When tetragonal AsLiMn [P4/nmm] is calculated with r2SCAN, the highest magnetic moment on any atom is 3.80 Bohr magnetons and the magnetic polarization J is 0.00 T. In experiments on AsLiMn (P4/nmm), the ordered moment is 3.72 μB (for Mn, at 1.6 K, by neutron diffraction, on a powder). We ran PBE on Pu4Ru3Hg2 [P-3m1] and found that its highest magnetic moment on any atom is 5.32 Bohr magnetons, its magnetic polarization J is 1.15 T, its unsigned degree of spin polarisation at EF is 83 % and its energy gain of the FM state over the most stable alternative spin configuration is 14 meV per magnetic atom. When tetragonal Al₂CoCr₂Si₄ [I4/mmm] is calculated with r2SCAN, the highest magnetic moment on any atom is 1.16 Bohr magnetons, the magnetic polarization J is 0.11 T, the unsigned degree of spin polarisation at EF is 61 % and the energy gain of the FM state over the most stable alternative spin configuration is 0.0 meV per magnetic atom. When triclinic Fe₃Na₂O₅ [P1] is calculated with r²SCAN+U, the highest magnetic moment on any atom is 4.00 Bohr magnetons, the magnetic polarization J is 1.12 T and the energy gain of the FM state over the most stable alternative spin configuration is -23 meV per magnetic atom.